cubic magnesium dioxide; DD-r²SCANH; calculated smallest direct gap: 9.119 eV [experiment: MgO2 (Pa-3): optical gap 4.41 eV (nanostructure, UV-Vis absorption)]